Computed values

ZrMoWO8 in Cm, +1.5% uniaxial strain along [010], other dimensions held | evGW0@PBEsol | calculated bandgap 4.95 eV
H4 Sr1 Ti1 in R-3m, #166, external pressure of 6 GPa | hybrid DFT (HSE06) | calculated bandgap 0.00 eV
ScVB2O6 in R-3 | hybrid DFT (HSE06) | calculated bandgap 3.43 eV
AlSH in P1, on the lattice of GaSH | evGW@r2SCAN | calculated bandgap 3.92 eV
SrBa2As2 in P-3m1 | EV93 | calculated bandgap 0.79 eV
Cu4 La4 O4 S1 Se3 in P4mm, #99 | GW (G₀W₀@HSE06) | calculated bandgap 2.83 eV
UIrAl in P-62m | HSEsol | calculated bandgap 0.00 eV
Hf1 S2 Se2 W1 in Cm, #8 | SCAN+rVV10 | calculated bandgap 0.00 eV
C4H10F4GeS2 in P21/c, #14, external pressure of 3 GPa | HISS | calculated bandgap 6.60 eV
C3H6NSb in C2/c, at 1 GPa | DD-RSH-CAM | calculated bandgap 5.51 eV
I5 K1 Zn2 in C2, #5 | DFT-PBEsol | calculated bandgap 2.87 eV
Ag1 Pt1 in R-3m, #166, +1% equibiaxial strain in (0001), other strain components zero | DFT (LDA) | calculated bandgap 0.00 eV
Cd1 Mg2 Te3 in I4/mmm, #139 | r2SCAN+SOC | calculated bandgap 0.00 eV
Pb1 Se3 Ti1 in Amm2, #38, same cell size and shape as PbHfSe3 | PBEsol+DMFT | calculated bandgap 0.25 eV
Ge1 La4 Si3 in Pmm2, #25, +1.5% isotropic strain within the (001) plane | hybrid DFT (HSE06) | calculated bandgap 0.00 eV
vacancy-ordered double perovskite Cs2TeI6 | DFT (r2SCAN) | calculated bandgap 1.59 eV; vs measured: optical gap = 1.59 eV (UV-vis reflectance)
S1 Se1 W1 in P-3m1, #164 | rVV10 | calculated bandgap 0.79 eV; vs measured: S1 Se1 W1 (P3m1): optical gap = 1.89 eV (film, 1 layer, 4 K, reflectance contrast and photoluminescence)
BaSr2RuSb2O6 in P3m1, +2% biaxial strain in the (0001) plane | PBEsol+DMFT | calculated bandgap 0.00 eV
MgCd2Zn2O5 in I-4m2 | WC | calculated bandgap 0.36 eV
C6H6N2OSe2 in P21, #4, same cell size and shape as C6H6N2OS2 | HSE06+D3(BJ) | calculated bandgap 1.86 eV
Pb5SnSe6 in P-3m1, +3% uniaxial strain along [0001], other dimensions held | DFT-PBEsol | calculated bandgap 0.00 eV
Fe2 Si3 Ti1 in Cmmm, #65 | HSE12s | calculated bandgap 0.00 eV
Cl2 I2 K2 Mg1 in I4/mmm, #139, external pressure of 1.5 GPa | QSGW | calculated bandgap 7.03 eV
Ga1 Ni5 P1 in P4/mmm, #123, -1.6% isotropic strain within the (100) plane | HSE12 | calculated bandgap 0.00 eV